3R-TaS<sub>2</sub> was studied in PBE+D3(BJ), where its volumetric mass density equals 7.246 g cm⁻³, its mean NN distance equals 2.468 Å, its lattice parameter a equals 3.301 Å, its c equals 17.85 Å and its mean bond length between the Ta site and its 6 nearest neighbours equals 2.469 Å. Experimentally, it has a = 3.32, c = 17.94 Å (3-layer polytype, powder X-ray diffraction). Experimentally, TaS2 (hexagonal) has a density of 6.86 g/cm³ (298 K).
hexagonal GaN [No. 194] (at 1.5 gigapascals) was studied in rev-vdW-DF2, where its V/N equals 14.9 Å^3/atom. When GaN (P63mc) at ambient pressure is measured, the volume is 11.52 Å³/atom (diffraction).
Within DFT (PBEsol), monoclinic Ti<sub>4</sub>NbN<sub>5</sub> [No. 12] (-1% (010) biaxial strain) is found to have a N(E) within ~0.2 eV of E<sub>F</sub> of 0.404 states/eV per atom, an elastic strain energy of 3.625 meV atom⁻¹ and an average in-plane stress (tensile positive) of -6.024 GPa.
Within DFT (r2SCAN), orthorhombic PdNi<sub>3</sub>GeSi [No. 51] (at 3 gigapascals) is found to have a V/N of 12.0 Å^3/atom.
monoclinic WMoGe<sub>2</sub>Si<sub>2</sub> [No. 12] (-1.5% (010) biaxial strain) was studied in PET-OMAD-S (machine-learned potential), where its elastic strain energy equals 8.722 meV atom⁻¹ and its average in-plane stress (tensile positive) equals -6.822 GPa.
tetragonal IrCu<sub>2</sub> [No. 139] (-1.5% (110) biaxial strain) was studied in CHGNet 0.3.0 (machine-learned potential), where its V/N equals 12.9 Å^3/atom.
trigonal MgZnO<sub>2</sub> [No. 156] (P3m1 ordered phase, 33% dissimilar pairs) was studied in revPBE (remark: doubtful: it includes the strain energy of another functional's geometry), where its energy per atom referenced to the P3m1-ordered phase with 17% unlike pairs equals -2.496 meV atom⁻¹.
Within DFT (PBE), tetragonal Ga<sub>3</sub>NAs<sub>2</sub> [No. 119] is found to have a volumetric mass density of 5.386 g cm⁻³, a mean NN distance of 2.277 Å, a lattice parameter a of 3.802 Å, a c of 15.92 Å and a mean bond length between the N site and its 4 nearest neighbours of 2.134 Å.
α-PbO2-type TiO<sub>2</sub> (-1% (010) biaxial strain) was studied in GFN1-xTB (tight binding), where its V/N equals 9.1 Å^3/atom. Experiment gives unstrained TiO2 (P42/mnm) a volume of 10.38 Å³/atom (diffraction).
rock-salt CrN [Fm-3m] was studied in DFT (PBEsol) (remark: not the ground state), where its bulk modulus K equals 192 GPa. Experiment gives CrN (Fm-3m) a bulk modulus of 257 GPa (powder, 300 K, synchrotron X-ray diffraction in a large-volume press).
monoclinic AgScSSe [No. 9] was studied in DFT (PBEsol), where its mean bond length between the Sc site and its 4 nearest neighbours equals 2.498 Å.
Cs3Bi [Fm-3m] (on the lattice of Cs3Sb) was studied in WC, where its average electron effective mass equals 0.12 m_0.